At the HSE06 hybrid DFT level, Ba3SrTa2Se9 (space group P-3m1, no. 164) shows a computed smallest direct gap of 0.892 eV and a direction-averaged hole mass m_h (harmonic mean) of 0.603 mₑ. At the HSE06 hybrid DFT level, Pb2SnSe3 (space group P21/m) shows a computed smallest direct gap of 0.227 eV. When Pb2SnSe3 (alloy, Fm-3m) is measured, the band gap is 0.1 eV (film, doped, 2 K, infrared Landau-level magneto-spectroscopy).